Calculated properties

*NH₃ + *Cl → *NH₂ + *HCl on Rh(111); r2SCAN+rVV10//rev-vdW-DF2 (remark: not checked against measurements; the slab's lower magnetic state isn't used); reaction energy with each species adsorbed separately 1.78 eV
amorphous In-Ga-Zn-O (In:Ga:Zn = 2:1:2), O atom (bonded to 2 In and 2 Zn; 2.64 Å from the defect) at an O vacancy (charge +2; the missing O was bonded to 3 In; nearest metals In at 2.2 Å, In at 2.9 Å, In at 3.0 Å, Zn at 3.1 Å and Ga at 3.6 Å); DFT (r2SCAN) (remark: such values missed their lab check; a learned potential made the glass); ¹⁷O quadrupole coupling constant (C_Q) 3.03 MHz; EFG asymmetry parameter η 0.60
AlNi (Pm3̄m, #221), (201) facet, unreconstructed, vicinal to Al-terminated (100), second most stable step-edge termination (PBEsol, mid-range chemical potentials), lowest-coordinated atom 6-fold Al, excess of 0.5 Al atoms per period relative to bulk plus terraces; LDA on rescaled PBEsol geometries (remark: not checked against measurements); WF 4.56 eV [measured: AlNi (Pm-3m): work function = 4.8 eV (single crystal, (110) face)]
the reaction CH3F* → CH3* + F* on Si-terminated Mo3Si(110); optB88-vdW//rev-vdW-DF2 (remark: not checked against measurements); reaction energy with each species adsorbed separately -1.86 eV
alpha-quartz O₂Si, Ga_Si center, net magnetization 1 μB (q = 0), 0 μB (q = -1); r2SCAN + one-dimensional multiphonon theory with HSE06 coupling (remark: from an extrapolated curve; other routes probably dominate; near or past the s-wave limit, so it only shows fast capture; such values missed their lab check badly, and real capture can be far faster); hole trapping cross-section at 300 K, direct multiphonon mechanism, trap charge -1 before capture 1.7e-13 cm²
polar orthorhombic (Pca2_1) Hf₀.₅Zr₀.₅O₂, Y on 6.25% of cation sites, Ti on 3.12% of cation sites, compensating O vacancies on 1.56% of O sites, at zero stress, single quasirandom Zr₁₅Hf₁₄Y₂TiO₆₃ supercell without domain walls, tensor axes: 1 long axis, 3 along P (P = 0 in fluorite); r2SCAN+rVV10 (remark: not checked against measurements); stiffness tensor element c44 82 GPa; stiffness tensor element c55 80 GPa; stiffness tensor element c66 117 GPa
the aqueous cleavage of the Si-N bond of Si(NH2)(OH)2-NHSiH3 (a cluster model of silicon nitride) by acid hydrolysis with H3O⁺, 3 further explicit waters, etchant at 1 mol/L, associative path; r2SCAN-D4/SMD//B3LYP-D4 (remark: this method missed its lab check); G_rel of the reactant complex (RC) at 25 °C, with the infinitely separated reactants set to zero -16.3 kJ/mol; first transition-state free energy referenced to the reactants at infinite separation (silicon–oxygen bond formation, 25 °C) 4.3 kJ/mol; Gibbs energy change from the separated reactants to the first intermediate (adduct) at 25 °C -10.0 kJ/mol; G(INT2, adduct) − G(separated reactants) at 25 °C -1.6 kJ/mol; TS3 free energy referenced to the free reactants (H transfer, 25 °C) -6.4 kJ/mol; G(INT3, adduct) − G(separated reactants) at 25 °C -42.0 kJ/mol
aqueous conversion of [Si(C2HO4)(OH)3(H2O)] (trigonal bipyramidal, singlet, ligand bound by 1 carboxyl O, protonated at carboxyl O) to [Si(C2HO4)(OH)3] (tetrahedral, singlet, ligand bound by 1 carboxyl O, protonated at carboxyl O), balanced by liquid water; ligand, in any protonation state: oxalate; r2SCAN-D4/SMD//B3LYP-D4 with no outer waters (remark: not checked against measurements); standard Gibbs energy difference (products − reactants) at 25 °C -18.3 kJ/mol
trivalent Si center back-bonded to two Si atoms and one O atom near the Si(001)/SiO₂ interface, 1.2 Å into the Si from interface 1, total charge 0, reaction: Si-H + HF → Si-F + H2; r2SCAN+rVV10 (remark: one path at one site in one model; not checked against measurements); TS energy vs. isolated neutral passivated site + HF(g) 0.83 eV; final-state energy relative to the isolated neutral passivated site and gas-phase HF -1.50 eV; ΔE_rxn (separated reactants → separated products) -1.39 eV
Hf₀.₅Zr₀.₅O₂ (Pca2₁) doped with Si at 6.25% of the cation sublattice, (001) film, in-plane biaxial strain -3%, a single quasi-random Hf₁₅Zr₁₅Si₂O₆₄ configuration; r2SCAN+rVV10 (remark: not checked against measurements); mean static relative permittivity at constant strain 21.5; film k value (static, out-of-plane, fixed strain) 24.5; ε_∞ (mean) 4.84; static dielectric constant for E ∥ a (long axis), clamped cell 18.8; clamped static relative permittivity along b 21.2; clamped static relative permittivity along the polar axis c 24.5
bare TiN(100), reaction [C4H9S]* + Ru(EtCp)(dmpd) → dmpd* + [C4H9S]Ru(EtCp) (Ru(EtCp)(dmpd) = (2,4-dimethylpentadienyl)(ethylcyclopentadienyl)ruthenium) at a full inhibitor layer of butanethiol (bound by BuSH → C4H9S* + ½ H2; 5.6 per nm²), 1.78 nm² cell, gas at 10 Pa; transition-state theory on r2SCAN+rVV10 (remark: not checked against measurements; from a constrained structure, not a true saddle; the reference layer relaxed to a lower form; with estimated vibrations); log10 of the prefactor of the reaction from the adsorbed state in s⁻¹ at 250 °C 13.9; log k (base 10, k in s⁻¹) for the surface reaction from the adsorbed state at 250 °C -66.8
exchange reaction BBr₃(g) + SiH₃N(CH₃)₂(g) → BBr₂N(CH₃)₂(g) + SiH₃Br(g); transition-state theory with Eckart tunneling on PW6B95-D3(BJ)//ωB97X-D3(BJ) (remark: not checked against measurements; overstated, as the saddle lies below the reactants); log₁₀ of the rate coefficient in cm³ molecule⁻¹ s⁻¹ at 100 °C in the high-pressure limit -11.6; log₁₀ of the rate coefficient in cm³ molecule⁻¹ s⁻¹ at 200 °C in the high-pressure limit -12.5; log₁₀ of the rate coefficient in cm³ molecule⁻¹ s⁻¹ at 300 °C in the high-pressure limit -13.1; log₁₀ of the rate coefficient in cm³ molecule⁻¹ s⁻¹ at 400 °C in the high-pressure limit -13.4
bare α-Al2O3(0001), reaction MoCl5 → MoCl4* + Cl* (dissociative adsorption), 1.37 nm² cell; r2SCAN+rVV10 (remark: this method missed its lab check on barriers; a lower path may exist; the saddle covers only part of the step); E_a from the start of the path 0.17 eV; E_TS relative to separated reactants -2.89 eV
Mo (Im3̄m, #229), freestanding 0.63 nm thick membrane with (100) surface orientation, made, 4 layers of atoms, upper face decorated with ordered nitrogen adatoms at an areal density of 10.1 nm⁻²; PBEsol on rescaled r2SCAN geometries (remark: functionals differ widely on its moments); max. site magnetic moment 0.15 μ_B; lowest signed atom-resolved magnetic moment (positive along the largest moment) 0.00 μ_B; sum of local magnetic moments per 5-atom cell 0.22 μ_B
electron-induced heterolytic cleavage CHF₂Cl → CHF₂⁺ + Cl⁻ in the gas phase; PBE0-D3(BJ)//ωB97X-D3(BJ) (remark: not checked against measurements); thermochemical threshold at 0 K 8.87 eV
Ir (Fm-3m), slip by 1/6[11-2] on (111), under 3% tensile strain along the plane's normal, counting the work against that constant stress; LDA on r2SCAN geometries (remark: not checked against measurements); unstable stacking fault energy γ_usf with relaxation only normal to the slip plane 600 mJ/m²; generalised stacking fault energy at complete slip, with relaxation restricted to the normal direction 361 mJ/m²
the hcp Ru(0001) / about 5 Å of melt-quenched TiN / hcp Ru(0001) junction, the lowest in energy of 3 small samples, listed from the bottom up, close-packed rows parallel; DFT (r2SCAN) (remark: a learned potential made the glass; the film has reacted with the leads); bottom Ru net Bader charge per unit interface area -0.8 e/nm²; total Bader net charge of the TiN divided by cross-sectional area 4.5 e/nm²; Bader charge per area on the upper Ru (positive = electron loss) -3.7 e/nm²
β-Si3N4 (P63/m), As on Si's site, charge -3, atom: As with 2 N at 1.94 to 1.95 Å and 1 Si at 2.39 Å, part of the defect; r2SCAN ΔSCF (remark: such values missed their lab check); As 3d BE shift referenced to the arsenic-on-silicon defect with charge +1 -6.04 eV; initial-state As 3d binding-energy shift with respect to the As_Si defect with charge +1 -6.19 eV; core-hole screening contribution to the As 3d binding-energy shift with respect to substitutional As_Si with charge +1 0.15 eV
Ti (P6₃/mmc, #194), (112̄4) facet, miscut from (0001), without reconstruction; RPBE on rescaled PBEsol geometries (remark: not checked against measurements); surface energy γ 1.92 J/m^2 [measured: Ti (Im-3m): mean surface energy = 1.7 J/m² (high temperature, near melting point)]
gas-phase reaction Ru(EtCp)(dmpd) + H2 → Ru(dmpd)H + EtCpH, dmpd: 2,4-dimethylpentadienyl; transition-state theory on ωB97M-V//PBE0-D3(BJ) (remark: not checked against measurements; the saddle lies below the separated products; oxidative addition wasn't searched); log10 of the reaction frequency per molecule (s⁻¹) in 100 Pa of co-reactant at 200 °C -21.9; log10 of the reaction frequency per molecule (s⁻¹) in 100 Pa of co-reactant at 300 °C -16.2; log10 of the reaction frequency per molecule (s⁻¹) in 100 Pa of co-reactant at 400 °C -12.2
bimolecular gas-phase addition step SiH₂Cl₂ + WOCl₄ → W(SiH₂ClO)Cl₅; PW6B95-D3(BJ)//ωB97X-D3(BJ) (remark: not checked against measurements); Δ_rH(298 K) -8.1 kJ/mol
a-InGaZnO₄ at a low density of 5.53 g/cm³, Ga atom (with a share of the trapped electrons; neighbours O at 1.87, 1.87 and 1.88 Å; nearest metal In at 2.60 Å; 3.42 Å from the defect) at interstitial H (charge -1; as a hydroxyl; nearest metals Zn at 2.3 Å, In at 2.6 Å, Zn at 2.9 Å, In at 2.9 Å and Ga at 2.9 Å); HSE06 ΔSCF on r2SCAN geometries (remark: not checked against measurements; a learned potential made the glass; metals trap two of the electrons, and in HSE06 such forms are almost never as stable as charge +1; without the cell's charged background, about 0.2 eV higher per unit of positive charge); Ga 2p core-level shift (CLS) from the mean Ga binding energy in the pristine film -0.32 eV
unsupported defect-free monolayer hexagonal BN carrying a single fluorine atom; HSE06-D3(BJ) on r2SCAN+rVV10 geometries (remark: barely checked against measurements); adsorption energy at the most favorable site (isolated-atom reference, positive if exothermic) 1.09 eV; energy relative to ½ F2 (at its deepest site) -0.33 eV
formation of [NbOF₃(OH)₂]²⁻(aq) and H⁺(aq) from [NbOF₃(OH)(H₂O)]⁻(aq); ωB97M-V/SMD//B3LYP-D4 with no outer waters and a literature proton hydration energy (remark: this method missed its lab check; the method's mean absolute error on like measurements is 4.1 log units); negative base-10 logarithm of the acid dissociation constant at 25 °C 10.5; ΔG°_rxn(25 °C) 60.1 kJ/mol
c-In₂O₃, Si_In–N_O, charge +3, C1 symmetry, local vibrational mode: the 5th highest of 6, mostly of atoms other than the defect's N and Si, in a phonon gap; DFT (r2SCAN); fraction of the mode's kinetic energy on an O atom 1.83 Å from the defect's Si (larger fraction of 2 such atoms) 0.18; fractional contribution of the defect's silicon atom to the kinetic energy of the mode 0.10; modal KE fraction (O neighbour, 1.73 Å from defect Si) 0.09; kinetic energy distribution (KED) fraction for the more weakly contributing of 2 O atoms located 1.83 Å from the defect Si 0.04
elementary step SiHCl* → SiCl* + H* on the Si-terminated (210) surface of TiSi (cell with b < c < a); RPBE//rev-vdW-DF2; intrinsic activation energy of the surface step, from the adsorbed reactant 0.57 eV
Ge(111), with one H on each top Ge atom, etch step (*Ge)3GeH + H2O(g) + NH3(g) → (*Ge)3Ge(OH) + H2(g) + NH3(g) (H2O replacing H, with NH3 as the proton's relay), 1.25 nm² cell; HSE06-D3(BJ)//r2SCAN+rVV10 with a ωB97M-V cluster correction (remark: not checked against measurements); co-adsorption energy of the two reactant molecules (negative if bound) -0.53 eV; ΔE (separated reactants → separated products) 0.06 eV; adsorbed product complex energy with respect to the isolated reactants -0.23 eV; energy cost of releasing both volatile products from the surface into the gas phase 0.29 eV
bimolecular gas-phase addition step SiH₄ + WO₂Cl₂ → W(SiH₃O)(OH)Cl₂; r2SCAN-D4//ωB97X-D3(BJ) (remark: not checked against measurements; strong spin-orbit coupling is left out); Δ‡H at 298 K (singlet PES, referenced to separated reactants) 188.3 kJ/mol
F2 adsorbed on a free monolayer of h-BN, coverage 0.74 per nm², intact; RPBE-D3//r2SCAN+rVV10 (remark: not checked against measurements; at best metastable, as a reacted form is lower in r2SCAN+rVV10); adsorption energy (negative if bound) -0.26 eV
Al₃Sc (Pm3̄m, #221), freestanding 1.02 nm thick membrane with (100) surface orientation, made, 5 atomic planes, Al termination on each side, ordered Cl adsorption on the top surface at 6 atoms nm⁻², [010] transport at 300 K; DFT (r2SCAN) (remark: not checked against measurements); width-normalised Sharvin conductance G_Sh/W 5.38 G₀/nm; ballistic conductance per unit cross-sectional area 0.408 ×10¹⁵ S/m²; ballistic G/A as a fraction of the bulk value 0.702; electrical conductivity normalized to the bulk value for the same constant relaxation time 0.581; ballistic conductance relative to the clean film along the same crystal direction 0.764
H₂O₂-induced oxidation in water of the In–N linkage in an In(OH)₂(H₂O)–NH₂ cluster representing InN, stepwise oxidative pathway, 1 M etchant, 3 added explicit waters; PBE0-D3(BJ)/SMD//B3LYP-D4 (remark: this method missed its lab check; the change with temperature is unreliable; the metal has fewer neighbors than in many solids, so may react far more easily than its film; the metal may hold too few waters; ωB97M-V's barriers on metals are below measured ones); log10 of the pseudo-first-order Eyring rate constant per bond in s⁻¹ at 80 °C and 1 mol/L etchant -8.2
cubic In₂O₃ (space group Ia-3) in which Ti replaces 3.12% of the In atoms (9.5×10²⁰ cm⁻³), neutral dopant in a periodic supercell, site coordinated by 6 O, undoped r2SCAN lattice parameters, site symmetry 2, without SOC; TASK on r2SCAN geometries (remark: the same calculation in HSE06 missed its lab check; another form is close in energy, and other methods may prefer it); E_F relative to the VB edge 3.773 eV; doping-induced increase in optical bandgap 1.119 eV; electron optical mass 0.420 m_e; unscreened plasma energy ħω_p 1.77 eV